DFT results

| compound | space group | system | experiment | theory | remark | result |
|---|---|---|---|---|---|---|
| Sm8Sb3O8 | C2/m | (100) surface | - | r2SCAN meta-GGA | - | work function Φ 3.72 eV |
| HfZr$_3$N$_4$ | P$\bar{6}$m2 | - | - | r2SCAN meta-GGA | - | bulk elastic modulus 264 GPa |
| MoTeSe | P$\bar{3}$m1 | - | - | rev-vdW-DF2 | - | enthalpy of formation -0.44 eV per atom |
| Y$_4$CuI$_5$ | C2/m | - | - | r2SCAN meta-GGA | without scattering by electrons; metallic, and in good metals electrons carry most of the heat; the lattice part leaves out scattering by electrons, so may be too high | BTE-calculated LTC along the a axis at 300 K using r2SCAN 0.76 W/(m K); κ$_{ph}$(300 K) parallel to b from the Peierls–Boltzmann equation at the r²SCAN level 1.97 W/(m K); r2SCAN BTE lattice thermal conductivity along c at 300 K 0.61 W/(m K); isotopically pure average lattice thermal conductivity at 300 K (r2SCAN, BTE) 1.11 W/(m K); max. principal κ$_L$ (300 K, BTE, r2SCAN) 1.97 W/(m K) |
| (130)-oriented Ti$_4$N$_5$ surface | I4/m | - | - | r2SCAN meta-GGA | - | γ$_{surf}$ 1.27 J/m² |
| Fe$_5$Ni$_2$ | R$\bar{3}$m | - | - | phonons alone in PBEsol, with the spins held in order, at 300 K | - | resistivity due to electron-phonon scattering at 300 K 4.62 μΩ·cm; mean free path of conduction electrons at 300 K limited by lattice vibrations alone 35.1 nm |
| Cu$_2$ZnGa | Fm$\bar{3}$m | - | - | r2SCAN meta-GGA | - | volumetric mass density 8.55 g/cm3; formation energy ΔE$_{cp}$ relative to the most competing phases 39 meV/atom; atomisation energy per atom 3.11 eV per atom; DOS at E$_F$ 0.18 per eV per atom |
| (111)-oriented Ba$_2$YPaO$_6$ surface | Fm$\bar{3}$m | - | - | r2SCAN meta-GGA | perhaps lowered by a distortion | γ$_{surf}$ 1.33 J/m² |
| CaAs$_2$O$_6$ | P$\bar{3}$1m | temperature: 300 | - | HSE06 hybrid DFT | - | phonon thermal conductivity in the direction of highest conductivity at 300 K from HSE06 Boltzmann transport calculations 23.19 W/(m K); orientation-averaged phonon thermal conductivity at 300 K excluding phonon-isotope scattering (BTE with the HSE06 hybrid functional) 18.14 W/(m K); proportion of heat-carrying phonon scattering due to 4-phonon interactions at 300 K (Peierls-Boltzmann equation, HSE06 hybrid functional) 3.8 %; phonon mean-free-path at a normalised accumulated thermal conductivity of 0.5 at 300 K (Peierls–Boltzmann equation, HSE06) 38.9 nm; HSE06 lattice thermal conductivity in the a direction at 300 K from the phonon BTE 23.19 W/(m K); HSE06 phonon thermal conductivity in the b direction at 300 K from Boltzmann transport theory 23.19 W/(m K) |
| ScAl3N4 | Amm2 | - | - | r2SCAN meta-GGA | - | high-frequency dielectric constant ε$_∞$ (r2SCAN) 4.92 |
| pseudowollastonite-type strontium metagermanate | C2/c | - | SrGeO3 (cubic perovskite, Pm-3m): smallest direct gap = 3.5 eV | HSE06 hybrid DFT | - | theoretical minimum direct band gap 5.34 eV |
| Sc$_6$Ni$_2$Cd | Immm | - | - | r2SCAN meta-GGA | - | average volume per atom 20.3 A^3/atom |